Simulation summary

Be₂F₃I [Cm], +1% uniaxial strain along [010] | HSE06+D3 | lattice constant a 11.60 Å | lattice constant b 4.675 Å | lattice constant c 4.769 Å | density 2.758 g/cm³ | mean distance to the nearest neighbour 1.705 Å | shortest distance from Be to its first shell of neighbours 1.551 Å
LaFeO₃ (lanthanum ferrite) [Pnma] | DFT (PBEsol) | lattice constant a 5.387 Å | lattice constant b 7.624 Å | lattice constant c 5.447 Å | density 7.207 g/cm³ | mean distance to the nearest neighbour 2.031 Å [experiment: a = 5.555, b = 5.56, c = 7.851 Å (orthorhombic perovskite, 300 K, Pbnm setting, powder XRD, on the paper's own axes), density = 6.656 g/cm³ (orthorhombic perovskite, Pbnm setting, X-ray density)]
MnPSiO [Pmc21] | DFT (PBEsol) | lattice constant a 3.466 Å | lattice constant b 7.928 Å | lattice constant c 4.455 Å | density 3.526 g/cm³ | mean distance to the nearest neighbour 1.976 Å
Na₂Ta₂Se₃S [P3m1], +1% biaxial strain in the (0001) plane | hybrid DFT (HSE06) | lattice constant a 3.511 Å | lattice constant c 14.70 Å | density 7.162 g/cm³ | mean distance to the nearest neighbour 2.650 Å | shortest distance from Se to its first shell of neighbours 2.604 Å | longest distance from Se to its first shell of neighbours 2.932 Å
Ru2PtPdNi4 [Pmm2], -1% biaxial strain in the (010) plane | DFT (r2SCAN) | lattice constant a 3.645 Å | lattice constant b 3.790 Å | lattice constant c 7.183 Å | density 12.36 g/cm³ | mean distance to the nearest neighbour 2.511 Å | shortest distance from Ni to its first shell of neighbours 2.456 Å
Nb₆Cr [C2/m], +2% biaxial strain in the (010) plane | DFT (r2SCAN) | lattice constant a 10.44 Å | lattice constant b 3.157 Å | lattice constant c 7.454 Å | density 8.344 g/cm³ | mean distance to the nearest neighbour 2.738 Å | shortest distance from Nb to its first shell of neighbours 2.697 Å
PtPd₂Au [P4/mmm], +2% biaxial strain in the (001) plane | DFT (r2SCAN) | lattice constant a 2.866 Å | lattice constant c 7.658 Å | density 15.96 g/cm³ | mean distance to the nearest neighbour 2.770 Å | shortest distance from Pd to its first shell of neighbours 2.752 Å | longest distance from Pd to its first shell of neighbours 2.866 Å
ZnTe (zinc telluride) [P4₂/mnm] | DFT (PBEsol) | lattice constant a 7.402 Å | lattice constant c 4.310 Å | density 5.428 g/cm³ | mean distance to the nearest neighbour 2.610 Å [experiment: ZnTe (F-43m): density = 5.636 g/cm³ (300 K)]
Ni₂In₃ [P3̄m1], -1.5% uniaxial strain along [11-20] | DFT (r2SCAN) | lattice constant a 4.383 Å | lattice constant c 5.330 Å | density 8.743 g/cm³ | mean distance to the nearest neighbour 2.629 Å | shortest distance from Ni to its first shell of neighbours 2.622 Å | longest distance from Ni to its first shell of neighbours 2.982 Å [experiment: unstrained Ni2In3 (P-3m1): a = 4.39 Å (experimental value quoted from a crystallographic compilation)]
I₂Br [C2], +0.5% uniaxial strain along [100] | r2SCAN+D3(BJ) | lattice constant a 7.054 Å | lattice constant b 5.555 Å | lattice constant c 12.73 Å | density 4.551 g/cm³ | mean distance to the nearest neighbour 2.757 Å | shortest distance from I to its first shell of neighbours 2.713 Å
CoSn₄ [P4/nbm], +1% biaxial strain in the (001) plane | DFT (PBEsol) | lattice constant a 6.223 Å | lattice constant c 5.673 Å | density 8.068 g/cm³ | mean distance to the nearest neighbour 2.682 Å | shortest distance from Co to its first shell of neighbours 2.682 Å | longest distance from Co to its first shell of neighbours 2.682 Å
antiperovskite Ca₃SnO [Pm3̄m], at 1 GPa | DFT (r2SCAN) | lattice constant a 4.801 Å | density 3.826 g/cm³ | mean distance to the nearest neighbour 2.599 Å | shortest distance from Sn to its first shell of neighbours 3.395 Å | longest distance from Sn to its first shell of neighbours 3.395 Å | change in volume -1.593 % [experiment: Ca3SnO (cubic antiperovskite, Pm-3m) at ambient pressure: a = 4.83 Å]